First-principles data

r²SCAN+rVV10 run on intermetallic Fe7Ir in I4/mmm, #139 finished: density of states within about 0.2 eV of the Fermi level = 0.581 states/eV per atom, spin polarisation near the Fermi level = -58.62 %, largest spin moment on one atom = 2.942 μB
DFT-r2SCAN run on AuAl in Pnma, (010) surface, 7.0 Å film (remark: doubtful) finished: density of states within about 0.2 eV of the Fermi level = 0.299 states/eV per atom
DFT-r2SCAN run on VW3Cr4 in P4/mmm, (110) surface, 6.3 Å film finished: density of states within about 0.2 eV of the Fermi level = 1.103 states/eV per atom
SG4 run on intermetallic Zr2Sn(001) surface in Pnma, #62, thickness t = 18.2 Å finished: density of states within about 0.2 eV of the Fermi level = 0.984 states/eV per atom
DFT-PBEsol run on CoPt2Cu in R3m finished: density of states within about 0.2 eV of the Fermi level = 0.829 states/eV per atom, mean Fermi velocity = 4.176 10⁵ m/s, spin polarisation near the Fermi level = -48.91 %, shear modulus (Hill average) = 96.54 GPa, Young's modulus (Hill average) = 255.1 GPa, elastic constant C11 = 432.6 GPa
DFT (LDA) run on YVGe in P4/nmm, (100) surface, 3.9 Å film finished: density of states within about 0.2 eV of the Fermi level = 1.275 states/eV per atom, spin polarisation near the Fermi level = -24.14 %, largest spin moment on one atom = 0.416 μB
DFT-r2SCAN run on intermetallic WPt4Cu3 in I4/mmm, #139 finished: density of states within about 0.2 eV of the Fermi level = 0.451 states/eV per atom
DFT-PBEsol run on intermetallic Co6PdNi(11-20) surface in P3m1, #156, thickness t = 3.8 Å finished: density of states within about 0.2 eV of the Fermi level = 1.377 states/eV per atom, spin polarisation near the Fermi level = -72.26 %, largest spin moment on one atom = 2.012 μB
DFT (LDA) run on rock salt holmium antimonide(110) surface, thickness t = 4.3 Å finished: density of states within about 0.2 eV of the Fermi level = 9.089 states/eV per atom, spin polarisation near the Fermi level = -93.49 %, largest spin moment on one atom = 3.581 μB
DFT-HSE06 run on intermetallic Hf3Ru2Pd(110) surface in P4/mmm, #123, thickness t = 9.0 Å finished: density of states within about 0.2 eV of the Fermi level = 0.554 states/eV per atom
DFT-PBEsol run on manganese(II) nitride in R-3c, #167 finished: density of states within about 0.2 eV of the Fermi level = 0.987 states/eV per atom, spin polarisation near the Fermi level = -17.44 %, largest spin moment on one atom = 1.105 μB; vs experimental value: Mn3N2 (I4/mmm): ordered moment = 3.4 μB (for Mn, 11 K, neutron powder diffraction)
DFT-PBEsol run on intermetallic NiAuZn3 in P21/m, #11 finished: density of states within about 0.2 eV of the Fermi level = 0.296 states/eV per atom, shear modulus (Hill average) = 34.93 GPa, Young's modulus (Hill average) = 96.72 GPa, Poisson's ratio (Hill average) = 0.385, longitudinal speed of sound in a polycrystal = 4.098 km/s, transverse speed of sound in a polycrystal = 1.775 km/s
r²SCAN+rVV10 run on intermetallic ScZn2(10-10) surface in P63/mmc, #194, thickness t = 13.5 Å finished: density of states within about 0.2 eV of the Fermi level = 0.780 states/eV per atom
DFT-PBEsol run on intermetallic TiTa2Nb2(110) surface in C2/m, #12, thickness t = 4.3 Å finished: density of states within about 0.2 eV of the Fermi level = 1.435 states/eV per atom
DFT-HSE06 run on intermetallic La2Pt6Zn(0001) surface in P-3m1, #164, thickness t = 18.2 Å finished: density of states within about 0.2 eV of the Fermi level = 0.189 states/eV per atom
HISS run on nickel germanide Ni3Ge, film with its surfaces parallel to the (100) planes, thickness: approx. 9 Å finished: density of states within about 0.2 eV of the Fermi level = 0.357 states/eV per atom